Calculated properties

When GaLaOSe2 in Pca21, no. 29 is calculated with r²SCAN, the field gradient Vzz (La) is 13.5 ×10²¹ V/m², the field gradient's asymmetry (La) is 0.03, the quadrupole coupling size (La) is 67.3 MHz, the highest NQR line (La) is 14.4 MHz, the field gradient Vzz (Ga) is -7.69 ×10²¹ V/m² and the field gradient's asymmetry (Ga) is 0.46.
When CaKSbCl6 in P312, no. 149 is calculated with HSE06, the calculated least direct gap is 4.37 eV, the calculated band gap with spin-orbit coupling is 4.04 eV and the calculated least direct gap with spin-orbit coupling is 4.04 eV.
We ran r2SCAN+rVV10 on CuTl2LiS2 in Ibam, no. 72 and found that its hole mass (along c) is 0.36 m_e, its hole mass (along b) is 0.99 m_e and its hole mass (along a) is 1.4 m_e.
We ran r²SCAN on Y5ScPd6 in Immm and found that its unscreened plasma energy of free electrons is 5.89 eV, its least unscreened plasma energy over polarisations is 5.55 eV, its lowest plasmon is 11.13 eV, its plasmonic quality −ε1/ε2 at 633 nm is 0.80, its sunlight absorbed by an opaque piece is 39 % and its daylight through a 10 nm film is 50 %.
When Li6KSbO6 in R-3m, no. 166 is calculated with r²SCAN, the mean Bader charge (K) is 0.81 e, the mean Bader charge (Li) is 0.88 e, the mean Bader charge (Sb) is 2.99 e and the mean Bader charge (O) is -1.51 e.
We ran r²SCAN on MgNiRhIn in F-43m and found that its nearest neighbours (Mg–Ni) is 2.69 Å, its nearest neighbours (Mg–Rh) is 2.69 Å and its nearest neighbours (Ni–In) is 2.69 Å.
When NpPa2PbO8 in I-4m2, no. 119 is calculated with r²SCAN, the magnetic moment is 0.25 μB/atom.
When InRhTm in P-62m, no. 189 is calculated with r²SCAN, the wavelength (dip in reflectance) is 550 nm and the reflectance (dip in reflectance) is 44 %.
We ran r²SCAN on In2Cu in Fddd, no. 70 and found that its reflectance (450 nm) is 81 %, its reflectance (550 nm) is 82 %, its reflectance (633 nm) is 82 % and its reflectance (650 nm) is 82 %.
When CuSrH3 in Cmc21, no. 36 is calculated with r²SCAN, the formation energy is -0.42 eV/atom.
When AlGa3Pt4Ba2 in P-4m2, no. 115 is calculated with r²SCAN, the states at Fermi level with spin-orbit coupling is 0.51 per eV per atom.
We ran r2SCAN+rVV10 on samarium(III) oxyiodide in P4/nmm, no. 129 and found that its hole mass (in the ab plane) is 0.62 m_e and its hole mass (along c) is 1.8 m_e.
We ran r2SCAN+rVV10 on C21H16ClNO in P-1, no. 2 and found that its electron effective mass is 7.10 m_e.
When MnZn4Se5 in R3m, no. 160 is calculated with r²SCAN, the formation energy is -0.86 eV/atom.
When PdNiLa2P2 in P-6m2, no. 187 is calculated with r²SCAN, the states at the Fermi level is 0.27 per eV per atom.
We ran r²SCAN on GaMnIO6 in P-31c, no. 163 and found that its volume is 11.4 Å³/atom.
We ran GW (G0W0 from r2SCAN) on NbO2 in I41/a and found that its calculated least direct gap is 1.23 eV, its quasiparticle weight at valence top is 0.69, its quasiparticle weight at conduction bottom is 0.72, its calculated band gap with spin-orbit coupling is 0.99 eV and its calculated least direct gap with spin-orbit coupling is 1.23 eV. In experiments on NbO2 (distorted rutile (low-temperature tetragonal), I41/a), the band gap is 0.57 eV (film, 20 nm, FTIR reflectance and transmittance).
We ran r2SCAN+rVV10 on VMnCs2Se4 in Fddd, no. 70 and found that its energy above hull is 21 meV/atom, its cohesive energy is 3.81 eV/atom and its density is 4.32 g/cm³.
When Zr6As2N in C2/m, no. 12 is calculated with r²SCAN, the shear modulus is 73.1 GPa, the Young's modulus is 187 GPa, the Poisson ratio is 0.28, the density is 7.05 g/cm³, the hydrostatic bulk modulus is 141 GPa and the universal anisotropy index is 0.27.
We ran r2SCAN+rVV10 on Mn2BaSb2 in I4/mmm, no. 139 and found that its formation energy is -0.74 eV/atom.
We ran r²SCAN on Al3PtCo2Zr3 in P-62m, no. 189 and found that its mean interband ε2 from 800 to 2500 nm is 25.
We ran r2SCAN shifted to the HSE06 gap on AlLi3GeO5 in Pna21, no. 33 and found that its refractive index at 589 nm (along a) is 1.66, its refractive index at 589 nm (along b) is 1.65 and its refractive index at 589 nm (along c) is 1.66.
We ran r²SCAN on Mg11Ba6F34 in P-1, no. 2 and found that its electron mass (at 17° from [1−11]) is 0.50 m_e, its electron mass (at 14° from [10−1]) is 0.52 m_e and its electron mass (at 14° from [011]) is 0.55 m_e.
We ran r2SCAN shifted to the HSE06 gap on NiAg2Ba2O2Se2 in I4/mmm, no. 139 and found that its refractive index at long wavelengths is 2.55, its electronic permittivity is 6.48, its refractive index at 589 nm is 2.90, its birefringence at long wavelengths is 0.298, its birefringence at 589 nm is 0.932 and its onset of direct absorption at 1 per μm is 1.54 eV.